Computed values

| Crystal | Symmetry | System | experiment | Method | Theoretical VBM–CBM gap [eV] |
|---|---|---|---|---|---|
| Co3Hf2Ir | R-3m | - | - | HSE06 | 0.00 |
| ordered Mg0.5Cd0.5HOF | Pm | - | - | r2SCAN+D3(BJ)-ATM | 3.55 |
| YTiN2 | R-3m | - | - | HSE03 | 0.00 |
| CMoNNb | P21/m | - | - | LDA | 0.00 |
| ordered ZnS0.8Se0.2 | R3m | - | - | r2SCAN | 2.15 |
| F6PbZn | R-3 | - | - | WC | 2.06 |
| Cl6CsNa2Rh | R-3 | P = 4 GPa | - | r2SCAN | 2.31 |
| S4Se2V2Zr | P-3m1 | biaxially strained by -0.75% in the (0001) plane | - | HISS | 0.00 |
| BIn3N2P2 | P-4m2 | biaxially strained by +0.75% in the (001) plane | - | HSE06 | 0.00 |
| BiISe | P21/m | - | BiISe (Pnma): band gap 1.31 eV (single crystal, optical measurement) | HSE06+D3(BJ) | 1.82 |
| orthorhombic Mo2O8Zr | - | biaxially strained by +0.8% in the (001) plane | - | LDA | 3.15 |
| Cu2O | Pn-3m | biaxially strained by +3% in the (111) plane | unstrained Cu2O (cuprite, Pn-3m): band gap 2.17 eV | RS-DDH | 1.50 |
| BiP4Sb3Se4 | P1 | in the unit cell of BiSb3P4S4 | - | M06-SX | 1.24 |
| ordered Ge0.9Si0.1 | R3m | - | - | BLYP | 0.00 |
| CaCuS3Y | C2/m | - | - | LDA | 0.46 |
| wurtzite GaN | P63mc | strained +1.5% in shear between [0001] and [1-100] | unstrained GaN (P63mc): band gap 3.42 eV (direct) | DD-r2SCANH | 3.51 |
| Al3As4BiIn2 | R3m | - | - | HSE06 | 0.36 |
| Ba3OSe2 | P-3m1 | - | - | HSE06 | 2.74 |
| MgZn5TeSSe4 | Cm | - | - | r2SCAN | 1.37 |
| pyrite-type PtSb2 | Pa-3 | -2.25% biaxial strain in the (001) plane, other dimensions held | unstrained PtSb2 (pyrite, Pa-3): band gap 0.1 eV (indirect, optical absorption) | rev-vdW-DF2 | 0.00 |
| BeO4Zn3 | I-42m | - | - | HISS | 4.36 |
| As2BaMg2O8 | R-3 | P = 4.5 GPa | - | HSE06 | 5.75 |
| Hf2Ta3VC4 | C2 | - | - | HISS+SOC | 0.00 |
| AlFe3V2 | P4/mmm | - | - | optPBE-vdW | 0.00 |
| Ba4Cd2Sb3P | Cm | on the lattice of Ba4Zn2Sb3P | - | r2SCAN | 0.69 |
| TaZnGa2 | P4/mmm | - | - | HSE06 | 0.00 |
| AlKO4Sn | I-4 | - | - | RS-DDH | 6.63 |
| OsRh2Ta | P4/mmm | - | - | PBEsol | 0.00 |
| W3NbC2N2 | Pmm2 | - | - | PBEsol+SOC | 0.00 |
| AlCoRu | Cmcm | biaxially strained by -0.8% in the (001) plane | - | HSE06 | 0.00 |
| Hf2O6Ti | P-3m1 | - | - | PBEsol+DMFT | 3.54 |
| InPS4 | I-4 | - | band gap 3.44 eV | DD-r2SCANH | 4.03 |